Within r2SCAN+rVV10, demicheleite-(I) (bismuth sulfoiodide) [Pnma, orthorhombic] is found to have an enthalpy of formation of -0.50 eV/atom. When BiSI (Pnma) is measured, the formation enthalpy is -116.3 kJ/mol (powder, 298 K, decomposition pressure measurements). Within RPBE harmonic vibrations, the Ag₃Pd layer on the (111) face of palladium held at 150 °C is found to have a M–CO stretching frequency of atop CO of 425 1/cm. F on a 3-fold site in a 4.6 nm HfO₂ film over a 1.6 nm SiO₂ interfacial layer with a +0.2 V dipole layer was studied in VASP (HSE06 single points, Freysoldt), where its E_b equals 0.000 eV, its log10 threshold voltage drift (mV) equals -0.0769, its log10 of the gate leakage current density in A/cm² equals -6.05 and its common logarithm of the RTN level in µV equals 2.55. Ta-doped WS₂ (10^20.6 cm⁻³) grown at 800 °C with an anion share of 1 was studied in VASP (PBEsol with hybrid band edges) (remark: in holes, at the solubility limit), where its common logarithm of the doping limit per cubic centimetre equals 19.09. Within GGA-PBE, the (103) surface of beta-MoGe2 [I4/mmm] is found to have a γ_surf of 1.53 J/m². Within r2SCAN+rVV10, CaBe₂As₂ [I4/mmm, tetragonal] is found to have a magnetization M of 0.00 μB/atom. Ti(SO3)(SO4) [P-3] was studied in r2SCAN meta-GGA, where its enthalpy of formation equals -1.86 eV/atom. SiO2: α-quartz with 2 N, 1 P and 1 H added, and 1 O and 1 Si removed, in charge state +1, structure fa58e4 was studied in r2SCAN meta-GGA, where its ΔE vs. initial structure equals -1.94 eV. Within r2SCAN meta-GGA, TlAlSiS4 [P2] is found to have a magnetization M of 0.00 μB/atom. Within r2SCAN meta-GGA, CsBi₃F₁₀ [Fm-3m, cubic] is found to have an enthalpy of formation of -2.70 eV/atom. Within our DFT code (LDA), Au-doped Al (dilute limit, +0.6 GPa, 200 °C) (remark: positive pressure is hydrostatic tension) is found to have a solute-vacancy binding energy E_b of 0.149 eV, a migration barrier for solute–vacancy exchange of 0.527 eV, a frequency prefactor of 0.752 THz and a log base 10 of the solute diffusivity in square centimeters per second of -14.26. Within r2SCAN+rVV10, LiScTe₂ [P-3m1, trigonal] is found to have a calculated band gap of 0.76 eV.